Computed values

Q: What does transition-state theory on r²SCAN+rVV10 give for the reaction Si-O + NH3 → Si-NH2 + H-O of one molecule with one Si-O bond in amorphous SiO₂ structure of typical density obtained via bond-switching moves (attack on the Si of an SiO4 unit at one 1.63 Å bond chosen for a low saddle point, leaving O shared by 2 Si with a bridging angle of 133°) (remark: not checked against measurements; the glass is a bond-switching model; other bonds change too; may be several orders of magnitude too high; no tunnelling or back reaction)?
A: The log10 of the reaction rate per bond in s⁻¹ at 25 °C, in equilibrium with the gas at 1 bar is -5.2.

Task: estimate the r²SCAN+rVV10 on rev-vdW-DF2 geometries result for an ordered monolayer of the thiol C12H23F3S (R-SH → RS* + H*, R = 12,12,12-trifluorododecyl, H* on a surface anion) on bare monoclinic HfO2(001) (3.79 molecules per nm², 1 per cell) (remark: not checked against measurements).
Answer: reaction energy per molecule relative to the uncoated surface and gas-phase molecules (negative = favorable) -2.75 eV

Q: What does r²SCAN give for interstitial F at the Al₃Sc(111)/Ru(0001) coincidence interface (minimum-energy site, one solute / 0.87 nm², 3:13 surface supercell match, θ = 16.1°, Ru strains 2.7% and 2.7%) (remark: an idealized interface, with no sites tried inside the Ru)?
A: The shortest F-Al distance from the solute is 1.92 angstrom, the shortest F-Sc distance from the solute is 2.17 angstrom and the Voronoi polyhedral volume of the F solute atom is 12.0 Å3.

Task: estimate the r²SCAN result for an O atom (bonded to 2 In and 1 Zn at 1.89 to 2.17 Å) in amorphous InGaZnO_x (In/Ga/Zn molar ratio 2/2/1) (defect-free, melt-quenched sample 6) (remark: such values missed their lab check; a learned potential made the glass).
Answer: electric quadrupole coupling constant C_Q of the O-17 nucleus 3.51 MHz and EFG tensor asymmetry 0.37

Q: What does r²SCAN give for a Ga atom (bonded to 4 O; to 5 O without the defect; 3.85 Å from the defect) at an O vacancy (charge +2; the missing O was bonded to 1 In and 2 Ga; nearest metals Ga at 2.2 Å, In at 2.5 Å, Ga at 2.7 Å, Ga at 3.2 Å and In at 3.7 Å) in a-InGaZnO₄ obtained at a quenching rate of 3 K ps⁻¹ (remark: not checked against measurements; a learned potential made the glass; includes a lasting rearrangement of the glass; without the cell's charged background, about 0.2 eV higher per unit of positive charge; with the core hole its sign may differ)?
A: The initial-state ΔBE(Ga 1s) vs. the Ga mean in the defect-free film is 0.50 eV and the initial-state contribution to the Ga 1s binding energy shift, referenced to the same atom with no defect present is 0.18 eV.

Task: estimate the PBEsol result for a random distribution of interstitial hydrogen in tantalum (Ta) in Im3̄m, No. 229 (defect-to-lattice-site ratio 6.0:100).
Answer: r.m.s. atomic displacement √⟨u²⟩ relative to the lattice sites 0.04 angstrom, largest principal strain against the perfect crystal at equal volume (in any cell, uncertain by up to 2 points) 0.3 % and average CN (interstitial–Ta) 4

Task: estimate the PBEsol on HSE06 geometries result for a Pt atom occupying a Si lattice site in beta-silicon nitride (charge -1, spin 1/2, about C1 symmetry, nucleus: N with 2 Si at 1.71 to 1.72 Å and 1 Pt at 2.04 Å, 2.04 Å from the atom with the most spin).
Answer: a_iso(¹⁴N) 7.25 MHz, ¹⁴N anisotropic hyperfine constant b (A∥ = a + 2b) 1.98 MHz, e²Qq/h (¹⁴N) -3.50 MHz and local spin population from Voronoi analysis 0.039 electrons

Q: What does HSE06-D3(BJ)//r²SCAN+rVV10 give for the etch step (*Si)(*SiH)2SiH + H2O(g) → (*Si)(*SiH)SiH(OH) + *SiH2 (H2O breaking the Si-Si chain bond) on H-terminated Si(110) (one H per surface Si atom) (simulation cell of 1.25 nm²) (remark: its k-points omit Γ, so the gap may be too wide)?
A: The calculated electronic gap of the starting thin slab model, counting surface states is 2.51 eV, the vacuum-referenced highest occupied eigenvalue of the slab prior to the step is -5.54 eV, the slab LUMO energy vs. vacuum before the reaction step is -3.03 eV, the calculated electronic gap of the thin slab model at the TS geometry, counting surface states is 2.28 eV and the calculated band gap of the thin slab with adsorbed products, including surface states is 2.49 eV.

Task: estimate the r²SCAN+rVV10 result for NH3 adsorbed on AlN(0001), with NH2 on three in four of the top Al atoms and NH3 on the rest (coverage 1.00 per nm², intact) (remark: the slab has an unscreened polarization field).
Answer: Q_Bader(adsorbate), net 0.03 e and vacuum level shift upon adsorption -0.59 eV

Q: What does PBEsol give for the (855) facet of molybdenum (Mo) in Im3̄m, No. 229 (vicinal to (211), no surface reconstruction) (remark: not checked against measurements)?
A: The surface energy γ is 3.37 J/m².
In the lab, Mo (Im-3m) shows a mean surface energy of 3 J/m².

Task: estimate the DLPNO-CCSD(T)/CBS//B3LYP-D4 plus ωB97M-V/SMD solvation with no outer waters and a literature proton hydration energy result for the ionization of aqueous C₇H₆O₃ to C₇H₅O₃⁻ and H⁺ (ligand, in any protonation state: salicylate) (remark: the same calculation in ωB97M-V/SMD missed its lab check; the method's mean absolute error on like measurements is 3.2 log units).
Answer: acid dissociation exponent at 25 °C 4.7

Q: What does r²SCAN on HSE06 geometries give for an O monovacancy in alpha-alumina in R3̄c, No. 167 (charge +1, spin 1/2, about C2 symmetry, nucleus: Al with 5 O at 1.79 to 1.96 Å, 2.94 Å from the atom with the most spin, mean of 2 alike)?
A: The ²⁷Al CQ is 4.83 MHz and the local spin population from Voronoi analysis is 0.107 electrons.